Calculated properties

Si2GeSn (Pmm2, orthorhombic), (001) biaxial strain, ε_∥ = +3%, ε_⊥ = 0
functional: DFT (LDA)
remark: without LO-TO splitting
top optical phonon: 412 cm⁻¹

SnF2 (P4_12_12, tetragonal), +1.6% [100] uniaxial strain, lateral dimensions fixed
functional: DFT-PBE
mean distance to the nearest neighbour: 2.118 Å
shortest distance from Sn to its first shell of neighbours: 2.118 Å
longest distance from Sn to its first shell of neighbours: 2.372 Å

WGe2SiO8 (C2)
functional: DFT-PBEsol
remark: doubtful
hole mass (harmonic mean over directions): 7.833 m_e

Tb4Co4Ge7 (I4/mmm, tetragonal)
functional: DFT-PBE
lattice constant a: 13.76 Å
lattice constant c: 5.408 Å

InB2N3, sheet, +3% uniaxial strain in its plane, at right angles to a shortest lattice vector, other dimensions held
functional: LAK
electron affinity: 1.92 eV

WMo (Cmme, orthorhombic), under 3 GPa
functional: DFT-PBEsol
remark: without LO-TO splitting
top optical phonon: 263 cm⁻¹

Mo7CrN8 (P3m1, trigonal), (0001) biaxial strain, ε = +3.6%
functional: BLYP
volume: 10.9 Å³ per atom

HfTi3O8 (Pmmm, orthorhombic)
functional: DFT-PBE
volume: 11.2 Å³ per atom

SnSiO4 (Pmn21), +1% biaxial strain in the (001) plane
functional: DFT-r2SCAN
computed smallest direct gap: 2.313 eV

ZrHf4N5 (I4/m, tetragonal)
functional: MACE-MPA-0 (machine-learned potential)
bulk modulus: 275 GPa

tetragonal MgF2, (001) biaxial strain, ε = -3.6%
functional: PET-OMAD-S (machine-learned potential)
energy relative to the unstrained cell: 17.42 meV/atom
mean in-plane stress, positive in tension: -7.352 GPa

NiS (Fm-3m, cubic)
functional: RPBE
remark: doubtful: it includes the strain energy of another functional's geometry
energy of formation: -0.12 eV per atom
experiment: NiS (millerite, R3m): formation enthalpy -82 kJ/mol (298.15 K)

2H-MoTe2 (P6_3/mmc, hexagonal), under 1.5 GPa
functional: DFT-PBEsol
hole mass (harmonic mean over directions): 1.460 m_e

AsSbSe2Te, isolated sheet
functional: DFT-PBE
computed smallest direct gap: 0.898 eV

ZnGeO2 (Cmc2_1, orthorhombic)
functional: rev-vdW-DF2
mean electron mass: 0.35 electron masses

KFeSSe (Cc, monoclinic)
functional: DFT-PBEsol
remark: not the ground state
volume: 24.0 Å³ per atom

MoSSe, isolated sheet, ε_biax = +3% in plane
functional: DFT-PBEsol
computed band gap: 1.17 eV

SnMgS2 (P4mm, tetragonal)
functional: rev-vdW-DF2
lowest optical phonon at the zone centre (negative if imaginary): 68.05 cm⁻¹

Ta3W2C5 (I4/mmm, tetragonal)
functional: DFT-PBE
volume: 10.9 Å³ per atom

TaMg (Pm-3m, cubic)
functional: DFT-PBEsol
remark: doubtful: the cell is unstable against strain in DFT
elastic constant C11: 72.09 GPa
elastic constant C12: 133.1 GPa
elastic constant C44: 88.87 GPa

Y2ScAlO6 (P-6m2, hexagonal), (0001) biaxial strain, ε_∥ = +1%, ε_⊥ = 0
functional: MACE-MPA-0 (machine-learned potential)
remark: without LO-TO splitting
top optical phonon: 807 cm⁻¹

Zr3TaAl2C2 (P3m1), +0.75% uniaxial strain along [0001]
functional: DFT-PBE
volume: 16.6 Å³ per atom

TaMoS4, isolated sheet, with the lattice vectors of TaMoSe4
functional: DFT-PBE
mean distance to the nearest neighbour: 2.468 Å
height between the outermost atoms: 3.043 Å
mean distance from the S site to its 3 nearest neighbours: 2.479 Å

Ba2CaWO6 (I4/m, tetragonal), (110) biaxial strain, ε = -4.5%
functional: DFT-r2SCAN
lattice constant c: 8.083 Å
density: 7.037 g/cm³
mean distance to the nearest neighbour: 2.096 Å
shortest distance from Ca to its first shell of neighbours: 2.155 Å
longest distance from Ca to its first shell of neighbours: 2.391 Å
strain normal to the (110) plane: 3.147 %
experiment: unstrained Ba2CaWO6 (I4/m): a = 5.93, c = 8.397 Å (diffraction)

TiMoN2 (P3m1)
functional: DFT-PBEsol
density of states within about 0.2 eV of the Fermi level: 0.420 states/eV per atom
mean Fermi velocity: 2.498 10⁵ m/s

InGaN2 (Cm, monoclinic)
functional: PET-OMAD-S (machine-learned potential)
volume: 13.4 Å³ per atom

InGaPSb (R3m, rhombohedral)
functional: DFT-PBEsol
density: 5.204 g/cm³
mean distance to the nearest neighbour: 2.476 Å
lattice constant a: 4.239 Å
lattice constant c: 20.75 Å
mean distance from the P site to its 4 nearest neighbours: 2.523 Å

GaAl5P3As3 (P3m1), +2% biaxial strain in the (0001) plane
functional: GFN1-xTB (tight binding)
energy relative to the unstrained cell: 7.318 meV/atom
mean in-plane stress, positive in tension: 2.598 GPa

Ni2GeSi (Pmm2, orthorhombic), uniaxial strain ∥ [100]: +1.5%
functional: MACE-MPA-0 (machine-learned potential)
volume: 12.4 Å³ per atom

TaRuCoAl (P4mm, tetragonal), under 6 GPa
functional: MACE-MPA-0 (machine-learned potential)
lowest optical phonon at the zone centre (negative if imaginary): 140.2 cm⁻¹

MgAuP (Pnma, orthorhombic)
functional: DFT-HSE06
computed band gap: 0.00 eV

SrPbTi2O6 (P4mm, tetragonal)
functional: DFT-r2SCAN
hole mass (harmonic mean over directions): 1.514 m_e